First-principles data

At the r2SCAN+rVV10 level, Ba2HfO4 (space group I4/mmm) shows a density ρ of 7.42 g/cm³, an energy relative to competing phases of -9 meV/atom and an E_coh of 6.71 eV per atom.
At the r2SCAN level, Nb3Si (space group #82) shows a volume of 17.0 A^3/atom. Experimentally, Nb3Si (Pm-3m) has a volume of 18.79 Å³/atom (diffraction).
At the DD-r2SCANH with spin-orbit coupling level, Sr2La2O5 (space group Cmce) shows a calculated band gap of 5.88 eV.
According to r2SCAN, Zr3ZnGa3 (space group #63) has a volume of 18.4 A^3/atom.